Computed values

TlSbP2S6 (P2_1) | HSE06 | computed smallest direct gap: 3.076 eV; vs expt.: band gap = 2.34 eV (powder, diffuse reflectance)
C4H10N2O4 (P212121), -1% biaxial strain in the (001) plane | LDA | computed smallest direct gap: 4.846 eV; vs expt.: unstrained C4H10N2O4 (P212121): optical gap = 5.1 eV (single crystal, UV-vis absorbance and diffuse reflectance edge)
RbAuSe (Cmcm), +2% biaxial strain in the (001) plane | r²SCAN | computed smallest direct gap: 2.384 eV
lithium niobate-type ZnGeO3 | HSE06 | computed smallest direct gap: 3.632 eV
ordered Al0.5Ga0.5S (Cm) | r2SCAN+D3(BJ) | computed smallest direct gap: 2.388 eV
ordered Y3Sc0.5Ga0.5N4 (P2/m), biaxial ε∥ = -1.5%, (001) plane | r²SCAN | computed smallest direct gap: 0.746 eV
Pb2Te3 (C2/c) | HSE06 | computed smallest direct gap: 0.913 eV | hole mass (harmonic mean over directions): 0.190 m_e
ordered Al0.5Ga0.5Te (Cm), (001) biaxial strain, ε∥ = +3%, ε⊥ = 0 | HSE06+D3 | computed smallest direct gap: 1.229 eV | hole mass (harmonic mean over directions): 0.364 m_e | energy relative to the unstrained cell: 14.27 meV/atom | mean in-plane stress, positive in tension: 2.343 GPa
ordered Mg0.375Cd0.25Zn0.375O (Cm), P = 12 GPa | PBEsol | computed smallest direct gap: 0.598 eV
Sn3STe2 (Cm) | HISS | computed smallest direct gap: 0.598 eV
C12H12N2Po2 (P-1) | LDA | computed smallest direct gap: 0.835 eV
I-Cu2WS4 (I-42m) | HSE12 | computed smallest direct gap: 2.939 eV
ordered Sr0.5Ca0.5Sb2O4 (Cm) | HSE06+D3(BJ) | computed smallest direct gap: 4.118 eV | median energy of the optical transitions: 7.947 eV
Cd5MgS5Te (P3m1) | M08-HX | computed smallest direct gap: 2.904 eV
Mg2Al2Se5 (P-3m1), P = 1 GPa | DD-RSH-CAM | computed smallest direct gap: 2.629 eV
ordered Na0.5Li0.5VSe1.5S0.5 (C2/m), (001) biaxial strain, ε∥ = +3%, ε⊥ = 0 | HSE06 | computed smallest direct gap: 0.651 eV | energy relative to the unstrained cell: 15.44 meV/atom | mean in-plane stress, positive in tension: 4.511 GPa
ordered MoSSe0.5Te0.5 (P3m1), (0001) biaxial strain, ε∥ = -3%, ε⊥ = 0 | GW (G0W0@PBE) | computed smallest direct gap: 1.585 eV
PdSnTeSe3 (P2_1), uniaxially strained by +2% along [010], zero transverse strain | r²SCAN | computed smallest direct gap: 0.580 eV
Ba3SnTe3S (Cm) | LDA | computed smallest direct gap: 1.289 eV
KNbS3 (Amm2) | HSE06 | computed smallest direct gap: 1.637 eV
InAl3STe5 (Cm), on the lattice of InSb3STe5 | optB88-vdW | computed smallest direct gap: 0.860 eV
SrTaNO2 (P4mm) | HISS+SOC | computed smallest direct gap: 3.352 eV | hole mass (harmonic mean over directions): 0.472 m_e | shear modulus (Hill average): 95.04 GPa | Young's modulus (Hill average): 236.3 GPa | elastic constant C11: 392.1 GPa | elastic constant C12: 109.9 GPa; vs expt.: SrTaNO2 (tetragonal perovskite, I4/mcm): band gap = 2.1 eV (powder, diffuse reflectance)
ordered AgCNTe0.75S0.25 (Pm), biaxial ε∥ = +1.5%, (001) plane | HSE06 | computed smallest direct gap: 2.638 eV | median energy of the optical transitions: 6.383 eV
In2Ga5P7 (R3m) | LDA | computed smallest direct gap: 0.820 eV